HSE predicts that Hf replacing Y (Hf_{Y}) (site 2 of 2) in Y2ZnO4 (space group C2/m) (1 in 8) has a calculated widest gap near the Fermi level of 2.329 eV, a calculated gap between filled and empty levels of 0.998 eV, a net spin moment of the cell of 1 μB and a largest spin moment on one atom of 0.052 μB.
When YCuSi (P63/mmc) is measured, a = 4.147, c = 7.448 Å (diffraction). r²SCAN gives YCuSi (space group P63/mmc) a lattice constant a of 4.095 Å and a lattice constant c of 7.691 Å.